With DFT-r2SCAN, we obtain for Ca2KO6I (R3, rhombohedral) an a-axis lattice constant of 5.796 Å and a cell length c of 15.39 Å. Calculations on substitutional Al on the Si site (Al_Si) in PdLaSi (P6_3/mmc, hexagonal) (substituted fraction x = 1/8) with DFT-r2SCAN yield an a-axis lattice constant of 4.265 Å, a cell length c of 8.651 Å, an average distance from the dopant site to its 3 nearest neighbors of 2.485 Å and a change in cell volume per atom of 0.668 %. With DFT-r2SCAN, we obtain for the (100) surface plane of Y2CaO2 (I4/mmm, tetragonal) (film 7.8 angstroms in thickness) an average nearest-neighbour interatomic distance of 2.430 Å, a film thickness measured between the outermost atomic centers of 6.659 Å and a minimum interatomic distance of 2.158 Å. Calculations on substitutional As on the Se site (As_Se) (next to 3 Al) in a sheet of AlInSe3 (4.76% As doping) with DFT-HSE06 yield a theoretical HOMO-LUMO gap of 0.000 eV. With r2SCAN-L, we obtain for Ag3Rb2KO6 (P2/m, monoclinic) a mean atomic volume of 16.9 Å3/atom. With DFT-r2SCAN, we obtain for the (101) surface of ZrTiPd (P4/mmm) (12.2 Å film) a N(E) within ~0.2 eV of EF of 0.906 states/eV per atom. With DFT (LDA), we obtain for P substituting for S (site 2 of 3) in Ga6Al2Se5S3 (P3m1) (1 in 9) a theoretical largest spacing between adjacent energy levels near the Fermi level of 0.471 eV and a theoretical HOMO-LUMO gap of 0.000 eV. With rVV10, we obtain for TaPd (P4/nmm) a N(E) within ~0.2 eV of EF of 0.571 states/eV per atom and a mean magnitude of the group velocity on the Fermi surface of 4.678 10⁵ m/s. Calculations on a thin (110)-oriented layer of MoNb8 (≈14 Å thick, Nb → Ti substitution at the outermost Nb sites) with DFT-r2SCAN yield a N(E) within ~0.2 eV of EF of 1.169 states/eV per atom, a DOS spin polarization near EF of 18.17 % and a largest on-site spin moment of 1.051 μ_B. Calculations on La3Ni3Ge2 (Cmcm) with DFT (LDA) (remark: doubtful: it includes the strain energy of another functional's geometry) yield a formation enthalpy of -0.54 eV/atom. Calculations on the (100) surface plane of Sn3PdBa (I4mm, tetragonal) (film 4.9 angstroms in thickness) with DFT-HSE06 yield a theoretical band-gap energy of 0.00 eV. Calculations on SrP4 (P-1, triclinic) with r2SCAN0 yield a theoretical largest spacing between adjacent energy levels near the Fermi level of 1.658 eV and a theoretical HOMO-LUMO gap of 1.658 eV. With vdW-DF3-opt1, we obtain for the (010) surface of MgSn5Te6 (C2/m) (6.6 Å film) an E_vac − EF of 4.65 eV. Calculations on ScAlO3 perovskite (Pnma) with DFT-HSE06 yield a formation enthalpy of -3.43 eV/atom. Calculations on Mo3Zr9Hf3C13F2 (P1, triclinic) (close dopant pair) with DFT-r2SCAN yield a N(E) within ~0.4 eV of EF of 0.321 states/eV per atom. Calculations on the (100) surface plane of VMoTiO6 (P4_2nm, tetragonal) (film 7.0 angstroms in thickness) with DFT-PBEsol yield a N(E) within ~0.2 eV of EF of 0.401 states/eV per atom, a DOS spin polarization near EF of 29.88 % and a largest on-site spin moment of 0.915 μ_B. Calculations on RhMg2 (Cmcm, orthorhombic) with r2SCAN+rVV10 (remark: doubtful: it includes the strain energy of another functional's geometry) yield a formation enthalpy of -0.39 eV/atom. With optB88-vdW, we obtain for cuprous chromite (C2/m, monoclinic) a largest on-site spin moment of 2.648 μ_B. Experiment gives CuCrO2 (R-3m) an ordered moment of 2.8 μB (single crystal, for Cr, 5 K, neutron diffraction). Calculations on SnMgGe2O6 (C2/c, monoclinic) with DFT-HSE06 yield an a-axis lattice constant of 10.84 Å, a b-axis length of 10.09 Å, a cell length c of 5.656 Å, a theoretical density of 4.373 g/cm3, an average nearest-neighbour interatomic distance of 1.794 Å and a ∠(a, c) of the conventional cell of 109.3 degrees. Calculations on the (010) surface plane of In3Ir (Pnma, orthorhombic) (film 8.3 angstroms in thickness) with DFT-r2SCAN yield an E_vac − EF of 3.87 eV. Calculations on stibnite (antimony trisulfide) with GW (G₀W₀@r2SCAN) yield a theoretical largest spacing between adjacent energy levels near the Fermi level of 1.730 eV and a theoretical HOMO-LUMO gap of 1.730 eV. Experiment gives it a band gap of 1.7 eV (orthorhombic stibnite, single crystal, optical absorption). Calculations on Zn3CdS2Se2 (Cm, monoclinic) with DFT-PBEsol yield a lowest optical phonon frequency at Γ (imaginary shown as negative) of 50.87 cm⁻¹. With DFT-r2SCAN, we obtain for a neutral Ge antisite on the Sn site (Ge_Sn) (site 2 of 4) in Sn2Ge5 (P1, triclinic) (supercell size: 28 atoms) an average nearest-neighbor outward relaxation at the defect site of -0.130 Å and a largest displacement of a host atom of 0.146 Å. Calculations on the (001) surface of NiWO4 (P21/c) (10.0 Å film) with DFT-PBEsol yield an ionisation energy of 6.19 eV. With MEAM (force field), we obtain for Ni8CoMn2Fe (P-31m, trigonal) a Voigt–Reuss–Hill shear modulus of 78.40 GPa, a polycrystalline Young's modulus (Hill) of 205.2 GPa, an elastic tensor component C11 of 293.6 GPa, an elastic tensor component C12 of 138.5 GPa, an elastic tensor component C13 of 107.3 GPa and an elastic tensor component C33 of 313.5 GPa. Calculations on substitutional In on the Mn site (In_Mn) in tetragonal manganese mononitride (substituted fraction x = 1/16) with DFT-HSE06 yield a N(E) within ~0.4 eV of EF of 0.186 states/eV per atom, a DOS spin polarization near EF of 15.66 %, a total magnetization of the cell of 4.588 μ_B and a largest on-site spin moment of 3.784 μ_B. Calculations on Ta substituting for V in NbVS5 (P21/m) (1 in 4) with HSE06+D3(BJ) (remark: doubtful: the cells may be in different spin or electronic states, so their differences needn't come from the stated change) yield a substitution energy E_sub of -2.33 eV. Calculations on substitutional Na on the Li site (Na_Li) (site 2 of 2) in PbCaLi2Cl6 (R3, rhombohedral) (substituted fraction x = 1/8) with DFT-r2SCAN yield an a-axis lattice constant of 6.833 Å, a cell length c of 18.25 Å, an average distance from the dopant site to its 6 nearest neighbors of 2.744 Å and a change in cell volume per atom of 1.950 %. With DFT-r2SCAN, we obtain for BaSrPtGe (R3m) a N(E) within ~0.4 eV of EF of 0.727 states/eV per atom. With DFT-r2SCAN, we obtain for the (100) surface plane of PdRb2P2 (Cmcm, orthorhombic) (film 13.0 angstroms in thickness) a theoretical smallest valence-to-conduction band gap at the same k-point of 0.593 eV. Calculations on an isolated sheet of TaTe5 (Cmcm, orthorhombic) (thickness 1 layer) with r2SCAN+D3(BJ)-ATM yield an E_vac − EF of 4.12 eV. Calculations on a neutral Zn vacancy (site 1 of 7) in MgZn7SeTe7 (Cm) (32-atom cell, from the pure elements) with PET-OMat-S (machine-learned potential) yield an E_f of 2.11 eV.